zinc-blende CdS [F-43m] / DFT-PBEsol (remark: without LO-TO splitting) / highest phonon wavenumber at q = 0 (without LO–TO splitting): 235 cm^-1; vs experiment: CdS (F-43m): highest zone-centre phonon 246 cm⁻¹ (film, 4.1 nm, 100 K, in situ resonant Raman)
rock salt LiF, -1% biaxial strain in the (111) plane / PBEsol0 / calculated E_g (direct): 12.23 eV; vs experiment: unstrained LiF (Fm-3m): band gap 13.6 eV (direct)
ZrNb2C3 [P-3m1] / DFT-PBEsol / formation energy per atom: -0.75 eV atom⁻¹
LuAuSn [F-43m] / optB88-vdW / D(E) averaged from about 0.2 eV below to about 0.2 eV above E_F: 0.072 states/eV per atom
VNbC [I4̄m2, #119] / DFT-PBEsol / mean atomic volume: 12.6 A^3/atom
Lu [P6₃/mmc, #194] / DFT-r2SCAN / min. optical phonon freq. at Γ (imag. as negative): 67.38 cm^-1 / phonon contribution to the basal-plane electrical resistivity at 300 K: 73.38 μΩ cm / phonon-limited resistivity along the c axis at 300 K: 31.99 μΩ cm / λ_e-ph: 0.657 / electron mean free path (EMFP) at 300 K: 2.289 nm; vs experiment: resistivity 76.6 μΩ cm (in the basal plane, 295 K, handbook value), resistivity 34.7 μΩ cm (along c, 295 K, handbook value), electron–phonon coupling constant 0.31
ZnSiN2 [P3m1] / DFT-PBEsol (remark: doubtful) / one-third of the trace of the high-frequency dielectric tensor: 5.929 / n_avg (long-wavelength limit, mean over directions): 2.435; vs experiment: ZnSiN2 (Pna21): refractive index 2.179 (film, at 676.4 nm, in the basal plane, TE min guided mode, assumed to be n_x)
B2 MgAg [Pm-3m] / DFT-PBEsol / D(E) averaged from about 0.2 eV below to about 0.2 eV above E_F: 0.276 states/eV per atom / Fermi velocity averaged over the Fermi surface: 12.69 10⁵ m/s / G_Hill: 31.95 GPa / Young's modulus (Voigt–Reuss–Hill average): 83.64 GPa / elastic constant C11: 91.05 GPa / elastic constant C12: 63.86 GPa; vs experiment: C11 87.2 GPa (beta', single crystal, 77 K), C12 59.3 GPa (beta', single crystal, 77 K)